CdZnO2 [Cm, no. 8], ε_biax = -3% in the (001) plane, all other strains zero; GGA-PBEsol (remark: doubtful: this method may have relaxed the cell to another structure than the given one); strain energy: 16.69 meV per atom; mean biaxial stress (tension positive): -4.482 GPa
CdZn7Te8 [R3m], -1% biaxial strain in the (0001) plane; PBE+D4; hole effective mass mh* harmonically averaged over directions: 0.296 m₀
NbRu2Al [Fm-3m]; GGA-PBE; cell parameter a: 6.184 Å; mass per unit volume: 9.046 g/cm^3; mean nearest-neighbour distance: 2.678 Å; vs measured: a = 6.15 Å (295 K, powder X-ray diffraction)
RbLaF4 [R-3m, no. 166], (0001) biaxial strain, ε = +1.6%; PBE0@PBE (remark: doubtful: the result may have an error that comes from the set-up or the analysis); calculated band-gap energy: 11.60 eV
MoBiF [P-6m2, no. 187], with the lattice vectors of MoSbF; rev-vdW-DF2; density of states within about 0.2 eV of the Fermi energy: 0.782 states/eV per atom; spin polarisation of the electronic states near the Fermi level: 43.23 %; highest spin moment of any atom: 1.769 μ_B
WSnS4 [P-3m1, no. 164]; PBE+D3(BJ); formation enthalpy: -0.50 eV/atom
GeSi3 [P3m1, no. 156]; MACE-MPA-0 (machine-learned potential); C44: 42.40 GPa
trigonal Te, shear strain of +1.5% between the [1-100] and [11-20] directions; LDA; softest optical mode frequency at q = 0 (negative if unstable): 78.51 cm⁻¹